Computed values

Compound & Symmetry & System & measured & Method & Result \\
\hline
ordered Sc$_{0.5}$In$_{0.25}$Al$_{0.25}$N & Cmmm, no. 65 & - & - & r2SCAN & lattice constant a 6.298 Å; lattice constant b 8.931 Å; lattice constant c 3.129 Å; density 5.430 g/cm³; mean distance to the nearest neighbour 2.174 Å; shortest distance from Sc to its first shell of neighbours 2.221 Å \\
PdAl & R-3m & - & PdAl (rhombohedral, R-3): density = 7.75 g/cm³ (298 K, X-ray density, X-ray diffraction) & r2SCAN & lattice constant a 4.317 Å; lattice constant c 5.283 Å; density 7.793 g/cm³; mean distance to the nearest neighbour 2.642 Å; mean distance from Pd to its 8 nearest neighbours 2.643 Å \\
CuC2NH2Br & P-1 & -2.4% biaxial strain in the (010) plane & CuC2NH2Br (P-1): a = 3.901, b = 6.928, c = 7.731 Å (120 K, X-ray diffraction, on the paper's own axes) & r2SCAN+D3(BJ) & lattice constant a 3.695 Å; lattice constant b 7.138 Å; lattice constant c 7.549 Å; density 3.320 g/cm³; mean distance to the nearest neighbour 1.444 Å; shortest distance from H to its first shell of neighbours 1.082 Å \\
AlAsO4 & P3121 & +0.75% biaxial strain in the (0001) plane & unstrained AlAsO4 (trigonal, P3121): a = 5.03, c = 11.23 Å, density = 3.25 g/cm³ (298 K) & HSE06 & lattice constant a 5.148 Å; lattice constant c 11.30 Å; density 3.187 g/cm³; mean distance to the nearest neighbour 1.682 Å; shortest distance from Al to its first shell of neighbours 1.747 Å; longest distance from Al to its first shell of neighbours 1.750 Å \\